Computed values

GGA-PBEsol gives BaSr2Cu6Al3 (space group C2/m) (remark: doubtful: the k-mesh, or the interpolation on it, may be too coarse) an electronic DOS in a window of about ±0.4 eV centered on the Fermi energy of 0.545 states/eV per atom.
HSE06 hybrid DFT predicts that A15 Nb3Pt has an electronic DOS in a window of about ±0.4 eV centered on the Fermi energy of 0.903 states/eV per atom.
WC gives BaMgCdGe2 (space group F222) an electronic DOS in a window of about ±0.4 eV centered on the Fermi energy of 0.362 states/eV per atom.
r2SCAN+rVV10 predicts that ZrTi3Te8 (space group R-3m) (remark: doubtful) has an electronic DOS in a window of about ±0.4 eV centered on the Fermi energy of 0.386 states/eV per atom.
WC predicts that ZrSc7Sn4 (space group I-42m) has an electronic DOS in a window of about ±0.4 eV centered on the Fermi energy of 0.930 states/eV per atom.
GGA-PBEsol predicts that RuPtNiAl3 (space group P4mm) has an electronic DOS in a window of about ±0.4 eV centered on the Fermi energy of 0.320 states/eV per atom.
rVV10 predicts that TiNi6P4 (space group P-6m2) has an electronic DOS in a window of about ±0.4 eV centered on the Fermi energy of 0.714 states/eV per atom.
MS2 gives SnZr3STe7 (space group P3m1) an electronic DOS in a window of about ±0.4 eV centered on the Fermi energy of 0.296 states/eV per atom.
r2SCAN meta-GGA predicts that Al4N2PAs (space group Cm) has an electronic DOS in a window of about ±0.4 eV centered on the Fermi energy of 0.071 states/eV per atom and a highest Gamma-point phonon wavenumber of the calculated cell of 662.0 cm⁻¹.
HSE06 hybrid DFT gives MnFeInGa (space group Pmmm) an electronic DOS in a window of about ±0.4 eV centered on the Fermi energy of 0.290 states/eV per atom, a spin polarization near EF of -4.81 % and a maximum local spin moment of 4.183 Bohr magnetons.
DFT-LDA gives Ti5VC6 (space group P-3m1) an electronic DOS in a window of about ±0.4 eV centered on the Fermi energy of 0.246 states/eV per atom.
HSE06 hybrid DFT predicts that TbOs2Si2 (space group I4/mmm) has an electronic DOS in a window of about ±0.4 eV centered on the Fermi energy of 0.398 states/eV per atom and a maximum local spin moment of 6.058 Bohr magnetons. Experimentally, TbOs2Si2 (I4/mmm) has an ordered moment of 8.85 μB (for Tb).
HSE06 hybrid DFT predicts that manganese aluminium boride MAB phase has an electronic DOS in a window of about ±0.4 eV centered on the Fermi energy of 0.123 states/eV per atom, a spin polarization near EF of 72.41 % and a maximum local spin moment of 0.626 Bohr magnetons. As measured, it has an ordered moment of 0.71 μB (for Mn, 1.6 K, neutron powder diffraction).
HISS predicts that Nb11Os (space group Immm) (3 GPa) has an electronic DOS in a window of about ±0.4 eV centered on the Fermi energy of 0.847 states/eV per atom.
GGA-PBEsol gives Ta6SeS (space group Pm-3) an electronic DOS in a window of about ±0.4 eV centered on the Fermi energy of 0.507 states/eV per atom, a Voigt–Reuss–Hill shear modulus of 80.18 GPa, a Young's modulus E in the Hill approximation of 211.4 GPa, a highest Gamma-point phonon wavenumber of the calculated cell of 256.5 cm⁻¹, a Voigt-Reuss-Hill Poisson ratio ν_VRH of 0.318 and a longitudinal sound speed in the polycrystalline material of 4.461 km/s.
r2SCAN+rVV10 gives Pt4Mg3In5 (space group P-43m) an electronic DOS in a window of about ±0.4 eV centered on the Fermi energy of 0.426 states/eV per atom.
SOGGA predicts that LuHfPd2 (space group Pm) has an electronic DOS in a window of about ±0.4 eV centered on the Fermi energy of 0.596 states/eV per atom and a LuPd–HfPd mixing energy (Cmcm endmembers as reference) of 21.84 meV/atom.
HSE12s gives BaSrNi2O6 (space group Fm-3m) (remark: doubtful) an electronic DOS in a window of about ±0.4 eV centered on the Fermi energy of 0.203 states/eV per atom and a highest Gamma-point phonon wavenumber of the calculated cell of 483.0 cm⁻¹.
GGA-PBEsol predicts that In2BiSb3Te2 (space group P1) has an electronic DOS in a window of about ±0.4 eV centered on the Fermi energy of 0.347 states/eV per atom and an InSb2Te–InBi2Te mixing energy (P-1 endmembers as reference) of -4.759 meV/atom.
HSE06 hybrid DFT predicts that Ca4PdPtAu2P4 (space group Imm2) (remark: doubtful) has an electronic DOS in a window of about ±0.4 eV centered on the Fermi energy of 0.178 states/eV per atom.
HSE06 hybrid DFT predicts that chromium disulfide (space group Pa-3) has an electronic DOS in a window of about ±0.4 eV centered on the Fermi energy of 0.054 states/eV per atom, a spin polarization near EF of 35.72 % and a maximum local spin moment of 2.825 Bohr magnetons.
HSEsol gives AlB2-type ScZn2 an electronic DOS in a window of about ±0.4 eV centered on the Fermi energy of 0.485 states/eV per atom.
DFT-LDA gives Hf4TaW3Si4 (space group I-42m) (-0.75% biaxial strain in the (001) plane) an electronic DOS in a window of about ±0.4 eV centered on the Fermi energy of 0.479 states/eV per atom.
r2SCAN meta-GGA gives AgAuCuSbSe4 (space group I-4) an electronic DOS in a window of about ±0.4 eV centered on the Fermi energy of 0.361 states/eV per atom, a highest Gamma-point phonon wavenumber of the calculated cell of 201.0 cm⁻¹ and an Ag2CuSbSe4–Au2CuSbSe4 mixing energy (I-42m endmembers as reference) of 1.505 meV/atom.